Calculated properties

ordered HfSn₀.₅Si₀.₅O₄ [I4̄m2], (100)-plane biaxial strain: -1% | HSE06@PBE | computed minimum direct band gap: 5.264 eV
NaCl-type AgF, uniaxial strain ∥ [001]: -2.4% | PET-MAD-S 1.6 (machine-learned potential) | lowest optical phonon frequency at Γ (imaginary shown as negative): 185.2 cm^-1
ordered GeS₀.₂₅Se₀.₅Te₀.₂₅ [Pm], ε_biax = +2% in the (001) plane, all other strains zero | LDA | directionally averaged hole effective mass (harmonic mean): 0.784 m_0
Si₂GeO₆ [C222], ε_biax = +2% in the (010) plane, all other strains zero | r2SCAN | ⟨d_NN⟩: 1.638 Å | minimum distance from Si to its nearest neighbors: 1.625 Å | largest Si–ligand distance in the first coordination shell: 1.626 Å
VWS₄ [Cmmm] | PBE | density: 5.539 g cm⁻³ | ⟨d_NN⟩: 2.352 Å | lattice parameter a: 8.134 Å | lattice constant b: 8.273 Å | c lattice constant: 3.234 Å | mean bond length between the S site and its 3 nearest neighbours: 2.366 Å
AlGaZnO₄ [Imma], (001)-plane biaxial strain: +2.4% | HSE06@PBE | computed minimum direct band gap: 4.893 eV
rock-salt PbTe [Fm-3m] | PBEsol | atomic volume: 33.3 Å^3/atom; vs experiment: volume = 29.18 Å³/atom (diffraction)
GaInSe₃ [P6₃/mmc] | SevenNet-0 (machine-learned potential) | lowest optical phonon frequency at Γ (imaginary shown as negative): -79.63 cm^-1
CsCl-type TlI | rev-vdW-DF2 | polycrystalline transverse sound velocity: 1.144 km s⁻¹ | θ_D from elastic constants: 114.0 K; vs experiment: TlI (Cmcm): Debye temperature = 103 K (polycrystal, calorimetric, specific heat at 1.7-20 K)
S [P3₂21] | r2SCAN (remark: doubtful: it relaxed to a cell whose proportions differ from the given one's by over 8%) | polycrystalline shear modulus in the Voigt-Reuss-Hill approximation: 6.48 GPa | isotropic Young's modulus in the Voigt–Reuss–Hill (VRH) scheme: 16.49 GPa | elastic constant C11: 8.14 GPa | elastic constant C12: 3.21 GPa | elastic constant C13: 5.58 GPa; vs experiment: S (Fddd): Young's modulus = 19.5 GPa; S (amorphous, glassy): shear modulus = 2.1 GPa (273 K)
VTiNb₂O₈ [Cm], +1.5% [010] uniaxial strain, lateral dimensions fixed | PBEsol (remark: doubtful: the average over energy may be far from the value at the Fermi level itself, and can even change the other way) | mean density of states in a window of roughly ±0.4 eV centred on E_F: 0.411 states/eV per atom | spin polarization near the Fermi level: 62.62 %
Hf₄CN₃ [C2/m], (001)-plane biaxial strain: +3% | optB88-vdW | mean density of states in a window of roughly ±0.2 eV centred on E_F: 0.279 states/eV per atom
HfZr2MoN4 [C2/m] | SCAN | mean density of states in a window of roughly ±0.2 eV centred on E_F: 0.169 states/eV per atom
PtRuZrSi₂ [I4̄m2] | PET-OMat-S (machine-learned potential) | elastic constant C44: 69.16 GPa | Poisson's ratio (Hill): 0.302 | polycrystalline longitudinal sound velocity: 5.679 km s⁻¹ | polycrystalline transverse sound velocity: 3.027 km s⁻¹ | θ_D from elastic constants: 400.9 K
SbVAs₂Cl₂ [P6̄m2] | PBE+D3(BJ) | computed band gap: 0.00 eV
ordered Ga₀.₅Al₀.₅P [P3m1] | WC | formation enthalpy: -0.49 eV/atom
Fe₄Se₃F₅ [Cmcm] | HSE06 (remark: not the ground state) | computed band gap: 0.00 eV
Cd₃SSeTe [P3m1] | PET-OMat-S+D3(BJ) (machine-learned potential) (remark: without LO-TO splitting) | highest phonon wavenumber at q = 0 (without LO–TO splitting): 281 cm^-1
TaVGe2Si2 [Cm] | WC (remark: doubtful: it includes the strain energy of another functional's geometry) | formation enthalpy: -0.32 eV/atom
Zn₄MnSe₅ [R3m] | PBE (remark: doubtful: it includes the strain energy of another functional's geometry) | formation enthalpy: -0.63 eV/atom
rock-salt TaC [Fm3̄m] | PBEsol | mean density of states in a window of roughly ±0.2 eV centred on E_F: 0.315 states/eV per atom | average Fermi velocity: 9.581 10⁵ m/s
SnCuO₂, 2D slab, +1.6% in-plane biaxial strain | PBEsol | mean density of states in a window of roughly ±0.2 eV centred on E_F: 0.337 states/eV per atom | elastic strain energy: 5.926 meV/atom | avg. in-plane σ_2D (tension > 0): 1.756 N/m
ordered Al₀.₅InGa₀.₅O₃ [R3] | PBEsol (remark: doubtful: it includes the strain energy of another functional's geometry) | formation enthalpy: -2.07 eV/atom
ordered Ga₀.₂₅Al₀.₇₅P₀.₅As₀.₅ [Pm], +2.4% [001] uniaxial strain, lateral dimensions fixed | PBEsol (remark: doubtful) | static k value: 12.1
Nb₃Ta₂C₂N₃ [Amm2], ε_biax = +3.6% in the (001) plane, all other strains zero | r2SCAN | ⟨d_NN⟩: 2.277 Å | minimum distance from N to its nearest neighbors: 2.248 Å | largest N–ligand distance in the first coordination shell: 2.323 Å
alpha-quartz SiO₂ [P3₂21], (0001)-plane biaxial strain: -1.2% | PBEsol | electron band mass: 0.49 m_0; vs experiment: SiO2 (amorphous): electron mass = 0.5 m_e (film, tunnelling effective mass, thermally grown thin oxide, Fowler-Nordheim tunnelling)
Mg₂Si [Fm3̄m] | PBE+D3 | computed band gap: 0.17 eV; vs experiment: band gap = 0.77 eV (antifluorite, 0 K, indirect)
Pd₅Pt₃Si₈ [Pm], sheared by +2.4% between the [001] and [010] axes | PBEsol | mean density of states in a window of roughly ±0.4 eV centred on E_F: 0.255 states/eV per atom | elastic strain energy: 2.311 meV/atom | shearing stress (τ): 2.110 GPa
KSrZrNbO6 [F-43m] | PBEsol | atomic volume: 13.4 Å^3/atom
Hf₃Ge₃N₈ [C2] | r2SCAN | atomic volume: 12.4 Å^3/atom
ordered BaZr₀.₅Ti₀.₅O₃ [P4mm], (110)-plane biaxial strain: +3% | PBE | ε_zz (z normal to the (110) plane): -1.751 %
Ag₂MgSiS₄ [Pmn2₁] | PBE | computed band gap: 1.58 eV